Computed values

When LuScF$_6$ (space group No. 225) is calculated with HSE, the calculated minimum direct band gap is 9.45 eV.

When La2VTcO6 (space group R-3) is calculated with r²SCAN+U, the calculated minimum direct band gap is 0.58 eV.

When LiTlMnF$_6$ (space group No. 149) is calculated with r²SCAN+U, the magnetic moment per atom is 0.00 μB per atom.

We ran r²SCAN+U on AcFeTh$_2$O$_6$ (space group No. 166) and found that its cell volume per atom is 16.6 A^3/atom.

When WHICl (space group No. 11) is calculated with r²SCAN+U+rVV10, the calculated bandgap is 2.86 eV.

When CsPS$_3$ (space group No. 20) is calculated with r²SCAN+rVV10, the signed distance to the hull of all other phases (positive above) is 19 meV/atom.

We ran r²SCAN on GdIrGe (space group Pnma) and found that its bulk modulus B is 138 GPa.

We ran r²SCAN+U on V$_3$MoO$_6$ (space group No. 146) and found that its calculated bandgap is 0.82 eV.

When Sr$_2$CdO$_3$ (space group No. 62) is calculated with r²SCAN, the magnetic moment per atom is 0.00 μB per atom.

When Li$_3$TaSe$_4$ (space group No. 215) is calculated with an optimally tuned hybrid with spin-orbit coupling, the calculated bandgap is 4.61 eV.

When NaGeCl$_3$ (space group No. 161) is calculated with r²SCAN+rVV10, the cell volume per atom is 27.9 A^3/atom.

We ran r²SCAN on ordered Na$_{0.875}$Li$_{0.125}$ (space group No. 187) and found that its ρ is 0.98 g/cm³, its signed distance to the hull of all other phases (positive above) is 18 meV/atom, its cohesive energy is 1.12 eV atom⁻¹ and its total DOS at the Fermi energy is 0.47 per eV per atom.

We ran GGA-PBE on AgBi$_3$Te$_3$S$_2$ (space group No. 160) and found that its ρ is 6.96 g/cm³, its cohesive energy is 2.84 eV atom⁻¹ and its total DOS at the Fermi energy is 0.03 per eV per atom.

In experiments on Zn2NCl (Pna21), the band gap is 3.21 eV. When Zn2NCl (space group P-4m2) is calculated with HSE, the calculated minimum direct band gap is 2.26 eV.

Measurements on LiRhSn4 (I4/mcm) find a volume of 20.55 Å³/atom (diffraction). We ran GGA-PBE on LiRhSn$_4$ (space group No. 140) and found that its cell volume per atom is 21.5 A^3/atom.

When V$_2$H$_2$O (space group No. 164) (NM calculation) is calculated with r²SCAN, the ρ is 5.53 g/cm³, the cohesive energy is 4.19 eV atom⁻¹ and the total DOS at the Fermi energy is 0.789 per eV per atom.

We ran r²SCAN+rVV10 on Rb2MgSnSe4 (space group I-42m) and found that its calculated bandgap is 2.46 eV.

Measurements on Na2CrF4 (P21/c) find a volume of 12.92 Å³/atom (diffraction). We ran r²SCAN+U on Na$_2$CrF$_4$ (space group No. 14) and found that its cell volume per atom is 12.6 A^3/atom.

When SbBO$_3$ (space group No. 161) is calculated with HSE, the calculated bandgap is 4.66 eV.

We ran HSE on Cs2Ni2As2O3(AsO4)2 (space group P1) and found that its calculated minimum direct band gap is 3.28 eV and its ρ is 4.01 g/cm³.

We ran r²SCAN+rVV10 on La$_2$PdSe$_4$ (space group No. 33) and found that its formation energy from the elements is -1.78 eV atom⁻¹.

We ran r²SCAN fit to orders, Monte Carlo on TlCuMnS2 (space group Cc) (transition: Néel) and found that its Néel temperature T$_N$ from a fit to the energies of magnetic orderings is 358 K.

We ran r²SCAN on Fe$_2$CoAs (space group No. 216) and found that its magnetic moment per atom is 1.51 μB per atom.

Measurements on TiO2 (columbite TiO2-II, Pbcn) find a density of 4.33 g/cm³. When TiO$_2$-II (space group No. 60) (NM calculation) is calculated with r²SCAN+U, the ρ is 4.31 g/cm³.